First-principles data

We ran MACE-MPA-0 (machine-learned potential) on tetragonal Pt₄Co₄Ga in I4/mmm, no. 139 and found that its volume is 14 Å³/atom.

We ran r2SCAN on Hg2Cd3S4Te in R3m (+2.25% biaxial strain in the (10-10) plane) and found that its volume is 28 Å³/atom.

We ran PBEsol on hexagonal BaGe₃O₄ in P6̄2c, no. 190 ((101̄0) in-plane biaxial strain of +1.6%) and found that its volume is 17 Å³/atom.

When C6H2F4 in P21/c (at 2 GPa) is calculated with r²SCAN+D3(BJ), the volume is 10 Å³/atom. In the lab, C6H2F4 (P21/c) at ambient pressure shows a volume of 11.81 Å³/atom (173 K, diffraction).

When PbSnS2 in Amm2 (+1% biaxial strain in the (001) plane) is calculated with rVV10, the volume is 27 Å³/atom.

When monoclinic KH₂PO₃S in Cm, no. 8 is calculated with vdW-DF, the volume is 15 Å³/atom. As measured, KH2PO3S (Cm) has a volume of 14.40 Å³/atom (293 K, diffraction).

We ran r²SCAN+D3(BJ) on triclinic CuAs₂O₆ in P1̄, no. 2 and found that its volume is 13 Å³/atom.

We ran PBEsol on tetragonal V₅Ru₂Fe in I4/mmm, no. 139 ([001] axis strained uniaxially by -1%) and found that its volume is 12 Å³/atom.